{"formula": "Y4SnSb2", "sg": "I-42d", "xc": "r2SCAN+rVV10", "m(Y) [μB]": 0.24, "m(Sn) [μB]": -0.06, "m(Sb) [μB]": -0.04}
{"formula": "BiAmO2Cl2", "sg": "No. 99", "xc": "r2SCAN meta-GGA", "m(Am) [μB]": 5.47}
{"formula": "lanthanum gold germanide La5AuGe2", "sg": "No. 140", "xc": "r2SCAN meta-GGA", "m(Ge) [μB]": -0.03}
{"formula": "strontium rhodium plutonium oxide Sr2RhPuO6", "sg": "No. 14", "xc": "r2SCAN meta-GGA", "m(Rh) [μB]": -0.06, "m(Pu) [μB]": 2.84}
{"formula": "actinium magnesium technetium oxide Ac3Mg2TcO9", "sg": "No. 164", "xc": "r2SCAN meta-GGA", "m(Tc) [μB]": 1.11}
{"formula": "cerium cobalt antimonide CeCoSb2", "sg": "No. 129", "xc": "r2SCAN meta-GGA", "m(Ce) [μB]": -0.87, "m(Co) [μB]": 1.38}
{"formula": "sodium copper tin fluoride NaCu2SnF8", "sg": "No. 65", "xc": "r2SCAN+U", "m(Cu) [μB]": 0.42}
{"formula": "strontium cobalt iridium oxide Sr3CoIrO6", "sg": "No. 15", "xc": "r2SCAN+U", "m(Co) [μB]": 2.61, "m(Ir) [μB]": 0.47, "measured": "Sr3CoIrO6 (R-3c): ordered moment = 3.6 μB (for Co, 4 K, neutron powder diffraction), ordered moment = 0.6 μB (for Ir, 4 K, neutron powder diffraction)"}
{"formula": "CsNa2NpF6", "sg": "R3", "xc": "r2SCAN meta-GGA", "m(Np) [μB]": 3.39}
{"formula": "Ni-Pd-Cu compound Ni2Pd6Cu", "sg": "No. 69", "xc": "r2SCAN meta-GGA", "m(Ni) [μB]": 1.16, "m(Cu) [μB]": 0.06}
{"formula": "Ni-Rh-Ga compound NiRh5Ga4", "sg": "No. 123", "xc": "r2SCAN meta-GGA", "m(Ni) [μB]": 1.07}
{"formula": "strontium nickel iron oxide Sr4NiFe3O12", "sg": "No. 229", "xc": "r2SCAN+U", "m(Ni) [μB]": 1.27, "m(Fe) [μB]": 3.29}
{"formula": "copper gallium rhodium oxide CuGaRhO4", "sg": "No. 74", "xc": "r2SCAN meta-GGA", "m(Cu) [μB]": 0.50, "m(Rh) [μB]": 0.19}
{"formula": "Mn2Pt5In", "sg": "Pbam", "xc": "r2SCAN meta-GGA", "m(Mn) [μB]": 4.13, "m(In) [μB]": -0.04}
{"formula": "Ni5Rh4Ir", "sg": "C2/m", "xc": "r2SCAN meta-GGA", "m(Ir) [μB]": 0.51}
{"formula": "rubidium silver neptunium sulfide Rb2AgNp3S8", "sg": "No. 1", "xc": "r2SCAN+rVV10", "m(Ag) [μB]": -0.06}